Simulation summary

* NaCl-type CaSe(001), 14.9 Å thick film: BLYP electron affinity χ 2.3 eV; vs lab value: CaSe (Fm-3m): electron affinity = 2.32 eV (temperature dependence of conductivity and thermionic emission)
* CdPO3, sheet: DFT-LDA electron affinity χ 6.2 eV
* monoclinic SiGeN2O(100) (P21), 4.8 Å thick film: SevenNet-0+D3(BJ) (machine-learned potential) surface energy γ 1.8 J m⁻²
* tetragonal K2TaNbO6 (P4/mmm), neutral K monovacancy, 40-atom supercell, referenced to the pure elements: DFT (PBEsol) (remark: doubtful: it includes the strain energy of another functional's geometry) E_form 4.4 eV